Simulation summary

| Crystal | Symmetry | Case | Method | Volume [A^3/atom] | experiment |
|---|---|---|---|---|---|
| ZrNb2MoN4 | Cm | +3% biaxial strain in the (100) plane | PBE | 11.5 | - |
| rhombohedral MgCdAlGa3S8 | R3m, rhombohedral | - | MACE-MPA-0 (machine-learned potential) | 20.0 | - |
| cubic nickel dioxide | Fd-3m, cubic | - | PBE+D3(BJ) | 10.3 | - |
| β-KP2BiSe6 | - | - | PBE+D4 | 26.6 | volume 27.13 Å³/atom (diffraction) |
| monoclinic TaNbP2 | Pc, monoclinic | (001) plane strained biaxially by -3% | SevenNet-l3i5 (machine-learned potential) | 15.6 | - |
| trigonal TiMoN2 | P-3m1, trigonal | - | PBEsol+SOC | 9.6 | - |
| tetragonal MgSr2TeO6 | P4/mmm, tetragonal | P = 4 GPa | r2SCAN+D4 | 12.4 | - |
| rhombohedral GaAlSb2 | R3m, rhombohedral | - | LDA | 28.1 | - |
| cubic AgSn | Pm-3m, cubic | - | PET-OMAD-S (machine-learned potential) | 20.9 | - |
| hexagonal YPtIn | P-62m, hexagonal | - | LDA | 20.6 | - |
| monoclinic VSnS4 | P2/m, monoclinic | uniaxial [001] strain of -1.6% | LDA | 18.5 | - |
| tetragonal NiCu2Li | P4/mmm, tetragonal | - | PBEsol | 11.1 | - |
| hexagonal TaMo3S8 | P-6m2, hexagonal | (0001) plane strained biaxially by -0.5% | PBE+D3(BJ) | 17.5 | - |
| rhombohedral HfTi4N5 | R-3m, rhombohedral | (0001) plane strained biaxially by -1% | GFN1-xTB (tight binding) | 9.3 | - |
| orthorhombic Ta3RuCo2Si3 | Pmma, orthorhombic | - | PBE | 14.1 | - |
| rhombohedral Co4GeSi3 | R3, rhombohedral | uniaxial [11-20] strain of +1% | MACE-MPA-0+D3(BJ) (machine-learned potential) | 10.9 | - |